{"formula": "YCuSnSe2S", "sg": "Cc, #9", "case": "+1.2% biaxial strain in the (100) plane", "xc": "B3LYP", "theoretical minimum vertical band gap [eV]": 2.671}
{"formula": "LuVO4", "sg": "P2/c, #13", "xc": "TPSSh", "theoretical minimum vertical band gap [eV]": 2.961, "expt.": "LuVO4 (I41/amd): optical gap = 3.76 eV (at an unstated temperature, by optical absorption, on a single crystal)"}
{"formula": "HfS2", "sg": "R-3m, #166", "xc": "vdW-DF2", "theoretical minimum vertical band gap [eV]": 1.985}
{"formula": "double perovskite LiLa2NbO6", "case": "+1.5% shear strain between [001] and [010]", "xc": "HSE06", "theoretical minimum vertical band gap [eV]": 5.221, "E(ε) − E(0) [meV per atom]": 0.613, "shear stress [GPa]": 1.017}
{"formula": "GeTe2", "sg": "Fdd2", "case": "-3% biaxial strain in the (001) plane", "xc": "DD-r2SCANH", "theoretical minimum vertical band gap [eV]": 1.355}
{"formula": "Ga3PAsBi", "sg": "Imm2, #44", "xc": "HSEsol", "theoretical minimum vertical band gap [eV]": 0.213}
{"formula": "Ag2AlBS4", "sg": "I-4, #82", "xc": "PBEsol0", "theoretical minimum vertical band gap [eV]": 3.990}
{"formula": "beta-SeO2", "case": "+1.6% biaxial strain in the (001) plane", "xc": "PBE0", "theoretical minimum vertical band gap [eV]": 5.951}
{"formula": "LiSc2TaO6", "sg": "R3", "xc": "WC", "theoretical minimum vertical band gap [eV]": 4.193}
{"formula": "NaAlS2", "sg": "R-3m, #166", "xc": "GW (G₀W₀@r2SCAN)", "theoretical minimum vertical band gap [eV]": 4.736}
{"formula": "BN", "sg": "F-43m, #216", "case": "+1% biaxial strain in the (111) plane, other dimensions held", "xc": "GFN1-xTB (tight binding)", "theoretical minimum vertical band gap [eV]": 9.600, "expt.": "BN (hexagonal (layered), P63/mmc): smallest direct gap = 6.42 eV (film, 300 K, photocurrent excitation spectroscopy)"}
{"formula": "In2GaAs2Sb", "sg": "P3m1, #156", "xc": "r2SCAN+SOC", "remark": "doubtful: the gap is so narrow that the bands may be crossed or inverted", "theoretical minimum vertical band gap [eV]": 0.027}
{"formula": "Cs2YbCl4", "sg": "I4/mmm, #139", "case": "-0.75% biaxial strain in the (001) plane", "xc": "LDA", "theoretical minimum vertical band gap [eV]": 0.652}
{"formula": "LiSr4B3N6", "sg": "Im-3m, #229", "xc": "HSE06", "theoretical minimum vertical band gap [eV]": 4.176}
{"formula": "Cs2InAs", "sg": "Amm2, #38", "xc": "HSE06", "theoretical minimum vertical band gap [eV]": 0.681}
{"formula": "Sc4Se3STe2", "sg": "C2, #5", "xc": "HSE06", "theoretical minimum vertical band gap [eV]": 1.893}